hcp Au (P63/mmc), -0.5% uniaxial strain along [11-20] by OFR2 => density of electronic states g(E) within roughly 0.2 eV on either side of the Fermi level 0.292 states/eV per atom, avg. Fermi velocity vF 13.24 10⁵ m/s
Ca2AuSn (P4/mmm) by PET-OMAD-S (machine-learned potential) => ΔHf -0.72 eV atom⁻¹
La2Al2O2Se3S (No. 26) by r2SCAN+D3(BJ) => V/N 19.3 Å3/atom
tetradymite-type Bi2Te2Se (No. 166), +3% strain along the [1-100] axis, no transverse cell relaxation by rVV10 (remark: without LO-TO splitting) => highest-frequency Γ mode without LO–TO splitting 137 cm⁻¹ [experiment: unstrained Bi2Te2Se (R-3m): highest zone-centre phonon 157.7 cm⁻¹ (8 K, Raman scattering)]
Sn2Ge9Pb (No. 156) by N12 => density of electronic states g(E) within roughly 0.4 eV on either side of the Fermi level 0.111 states/eV per atom
ordered Ba0.5Sr0.5Zn (No. 123) by rSCAN (remark: doubtful: it includes the strain energy of another functional's geometry) => ΔHf -0.14 eV atom⁻¹
Sr2TiNbO6 (I4/m) by MS1 => V/N 12.7 Å3/atom
Ga6N2PAs3 (No. 156) by PBEsol => Voigt–Reuss–Hill shear modulus 41.38 GPa, isotropic Young's modulus in the Voigt–Reuss–Hill (VRH) scheme 107.1 GPa, elastic tensor component C11 135.4 GPa, elastic tensor component C12 65.87 GPa, elastic tensor component C13 48.09 GPa, elastic tensor component C33 189.2 GPa
CoPSe (No. 198), at the lattice parameters of RhPSe by vdW-DF2 => theoretical lowest direct band-gap energy E_dir 0.746 eV
ordered AlP0.5As0.5 (No. 26), uniaxially strained by +1% along [100] by r2SCAN => energy relative to the unstrained structure 0.858 meV atom⁻¹, σ_uniaxial (tensile > 0) 1.265 GPa
NaCd2InSe3S (No. 8), at the lattice parameters of NaCd2GaSe3S by r2SCAN => lowest q = 0 optical phonon frequency ν_opt (minus sign if imaginary) 41.57 cm⁻¹, mean electronic dielectric constant ε∞ 5.464, long-wavelength index of refraction (isotropic average) 2.337
InGa2B2Sb5 (No. 160) by r2SCAN+D3(BJ) => theoretical band-gap energy 0.00 eV
PbSn5S6 (lead tin sulfide) (No. 12) by r2SCAN => ΔHf -0.46 eV atom⁻¹
InAl3N3As (No. 156) by r2SCAN => V/N 14.3 Å3/atom
Sr-Ti-Pt-Ga compound SrTiPt2Ga (No. 119) by HSE06 (remark: without LO-TO splitting) => highest-frequency Γ mode without LO–TO splitting 240 cm⁻¹
In2SnBr2I2 (No. 12) by PBEsol => harmonic mean of the directional hole effective masses 0.462 m_e, Voigt–Reuss–Hill shear modulus 7.10 GPa, isotropic Young's modulus in the Voigt–Reuss–Hill (VRH) scheme 18.82 GPa, Poisson's ratio (Voigt–Reuss–Hill average) 0.325, longitudinal sound velocity vl (polycrystalline) 2.328 km s⁻¹
Y6Ge3Se2S (No. 12) by HISS => V/N 24.6 Å3/atom
Mo-Cr compound Mo3Cr (No. 71), ε_biax = +2% in the (001) plane by HSE06 => density of electronic states g(E) within roughly 0.2 eV on either side of the Fermi level 0.454 states/eV per atom, avg. Fermi velocity vF 7.554 10⁵ m/s, energy relative to the unstrained structure 16.89 meV atom⁻¹, mean in-plane normal stress in the tension-positive convention 9.139 GPa
Ca2CuSnN (calcium copper tin nitride) (No. 123) by PBEsol => density of electronic states g(E) within roughly 0.2 eV on either side of the Fermi level 0.743 states/eV per atom, Drude ħω_p (rms average over x, y and z) 3.346 eV, unscreened plasma energy in the basal plane 2.958 eV, c-axis Drude plasma frequency 4.013 eV, bulk resistivity × MFP, directional mean 18.39 10⁻¹⁶ Ω m², product of resistivity and electron mean free path in the ab plane 17.89 10⁻¹⁶ Ω m²
Ca3Zn5O8 (calcium zinc oxide) (No. 156) by PBEsol => θD from elastic constants 325.3 K
GdSF (No. 129) by HSE06 => largest local spin magnetic moment μ_spin 6.983 μ_B
half-Heusler CuMgBi (No. 216), at 3 GPa by PBEsol (remark: without LO-TO splitting) => highest-frequency Γ mode without LO–TO splitting 213 cm⁻¹
PbB2Se4 (No. 97) by LDA => theoretical lowest direct band-gap energy E_dir 1.859 eV
HgZn3STe3 (P3m1), +2.4% biaxial strain in the (10-10) plane, other dimensions held by r2SCAN => lowest q = 0 optical phonon frequency ν_opt (minus sign if imaginary) 24.82 cm⁻¹